Task: estimate the DFT-r2SCAN result for a slab model of the (11-20) surface of KYbS2 (roughly 8 Å in thickness, outermost K sites occupied by Cs) (remark: 4f levels left out).
Answer: ionization energy 4.4 eV

Task: estimate the DFT-PBEsol result for Ba2Sr2Au4As3P (C2, monoclinic) (remark: doubtful: it relaxed to a cell whose proportions differ from the given one's by over 8%).
Answer: volume 25 Å³/atom

Task: estimate the PET-OMat-S (machine-learned potential) result for a neutral C vacancy (site 6 of 6) in W3MoSi2C6 (P3m1) (48-atom cell, from the pure elements).
Answer: defect formation energy 0.4 eV

Q: What does DD-PBE0 give for Ti substituting for Zn in ZnTe (P6422) (1 in 12)?
A: The theoretical widest gap near the Fermi level is 0.477 eV, the theoretical gap between filled and empty levels is 0.477 eV, the net spin moment of the cell is 2 μB and the largest spin moment on one atom is 1.595 μB.
Experimentally, undoped ZnTe (F-43m) has a band gap of 2.26 eV.

Q: What does DFT-r2SCAN give for the (001) surface of VAl12 (Im-3) (7.5 Å film)?
A: The work function is 4.2 eV.

Task: estimate the OFR2 result for a neutral Sc-on-Lu antisite in YLuSc2O6 (R3) (40-atom cell, from the pure elements) (remark: doubtful: it includes the strain energy of another functional's geometry).
Answer: defect formation energy 0.2 eV

Task: estimate the DFT (LDA) result for ordered Cs0.5Na2.5Bi (P3m1, trigonal) (remark: doubtful: it includes the strain energy of another functional's geometry).
Answer: energy of formation -0.4 eV/atom

Task: estimate the r2SCAN+rVV10 result for Sc substituting for Ge in Ti5Ge3 (P63/mcm) (1 in 12).
Answer: density of states within about 0.4 eV of the Fermi level 0.761 states/eV per atom

Task: estimate the HSE06+D3(BJ) result for a 2D slab of ThNAt (P4/nmm, tetragonal) (1-layer).
Answer: ionization energy 6.2 eV

Task: estimate the DFT-HSE06 result for SnPtGe (F-43m, cubic).
Answer: theoretical band gap 0.0 eV

Task: estimate the HSE06+D3(BJ) result for V_Se⁰ in TeSe2 (C2, monoclinic) (cell size N_atoms = 24).
Answer: theoretical widest gap near the Fermi level 0.911 eV and theoretical gap between filled and empty levels 0.911 eV

Task: estimate the DFT-r2SCAN result for In4HfSn2O12 (P1).
Answer: energy of formation -2.2 eV/atom

Q: What does PBEsol+DMFT give for Sc3PdAg3O8 (C2/m)?
A: The largest lasting moment of a d shell in the paramagnet is 0.018 μB and the largest instantaneous moment of a d shell is 1.113 μB.

Task: estimate the TM result for Mg_i⁰ in MgPd5Bi (P4/mmm, tetragonal) (28-atom host supercell, chemical potentials taken from the elemental phases) (remark: doubtful: it includes the strain energy of another functional's geometry).
Answer: defect formation energy -1.9 eV

Task: estimate the DFT-r2SCAN result for Rb2Li2STe (P4mm, tetragonal).
Answer: elastic constant C44 9.40 GPa, Poisson's ratio (Hill average) 0.261, longitudinal speed of sound in a polycrystal 3.433 km/s, transverse speed of sound in a polycrystal 1.952 km/s and elastic Debye temperature 212.6 K

Task: estimate the DFT-r2SCAN result for Mg substituting for Sc in ScNb2Al (P4/mmm) (1 in 8).
Answer: substitution energy 0.7 eV

Q: What does DFT-r2SCAN give for SrPdTe (P63/mmc, hexagonal)?
A: The lattice constant a is 4.648 Å and the lattice constant c is 8.528 Å.

Task: estimate the r2SCAN+rVV10 result for Te2As2S (R-3m, rhombohedral) (remark: doubtful: it includes the strain energy of another functional's geometry).
Answer: energy of formation -0.1 eV/atom

Task: estimate the r2SCAN-L result for HfZrSe3Te (C2/m) (remark: doubtful: it includes the strain energy of another functional's geometry).
Answer: energy of formation -1.4 eV/atom

Task: estimate the DFT-HSE06 result for the (11-20) surface plane of Sc2GeTe (P63/mmc, hexagonal) (d_slab = 4.0 Å) (remark: doubtful: this k-mesh is coarse for a metal).
Answer: ionization energy 5.2 eV

Task: estimate the DFT-r2SCAN result for Bi substituting for Sc in Sc4ZrN4 (I4/m) (1 in 16).
Answer: substitution energy 6.8 eV

Q: What does v2-sregTM give for the (110) surface plane of VCrIrSi (F-43m, cubic) (d_slab = 6.2 Å) (remark: doubtful)?
A: The density of states within about 0.2 eV of the Fermi level is 0.593 states/eV per atom, the spin polarisation near the Fermi level is -10.22 % and the largest spin moment on one atom is 2.711 μB.

Task: estimate the EV93 result for Co substituting for Zn (site 4 of 7) in MgZn7O8 (R3m) (1 in 21).
Answer: net spin moment of the cell 3.023 μB and largest spin moment on one atom 2.530 μB

Task: estimate the N12 result for PtSeTe (P-3m1).
Answer: density of states within about 0.4 eV of the Fermi level 0.363 states/eV per atom

Q: What does DFT-PBEsol give for Sr2Ca2Mg (I4/mmm)?
A: The volume is 41 Å³/atom.

Q: What does PET-OMAD-S (machine-learned potential) give for BaIr2Sn2 (Fddd, orthorhombic)?
A: The energy of formation is -0.4 eV/atom.

Task: estimate the PET-OMat-S (machine-learned potential) result for Pd6ZnSi (I4/mmm).
Answer: energy of formation -0.4 eV/atom

Q: What does DFT-PBEsol give for V_Lu⁰ in LuTaO4 (P21/c, monoclinic) (48-atom host supercell, chemical potentials taken from the elemental phases)?
A: The defect formation energy is 14.1 eV.

Task: estimate the DFT-r2SCAN result for YCoSi (P4/nmm).
Answer: density of states within about 0.4 eV of the Fermi level 0.684 states/eV per atom

Q: What does DFT-r2SCAN give for Cd2CoAs2O8 (P-1, triclinic)?
A: The mean electron mass is 0.33 m_e.

Q: What does DFT-r2SCAN give for Br substituting for F in LiScF4 (I41/a) (1 in 16)?
A: The theoretical widest gap near the Fermi level is 4.865 eV and the theoretical gap between filled and empty levels is 4.865 eV.

Task: estimate the rev-vdW-DF2 result for a 2D slab of HfZrTaS6 (P312, trigonal) (1-layer).
Answer: work function 5.4 eV